Computed values

When germanium (Ge) [I4/mmm, tetragonal] is calculated with PBEsol, the volume per atom is 24.2 Å³/atom. When Ge (Fd-3m) is measured, the volume is 22.63 Å³/atom (diffraction).

We ran PBEsol on ordered PbSi0.25Ge0.75 [Pm, monoclinic] and found that its volume per atom is 31.4 Å³/atom.

We ran WC on gallium(III) sulfide (Ga2S3) [Imm2, orthorhombic] (under 6 GPa pressure) and found that its volume per atom is 19.0 Å³/atom. In experiments on Ga2S3 (Cc) at ambient pressure, the volume is 21.34 Å³/atom (294 K, diffraction).

When B8 barium oxide ([1-100] axis strained uniaxially by -1.6%) is calculated with vdW-DF, the volume per atom is 21.6 Å³/atom.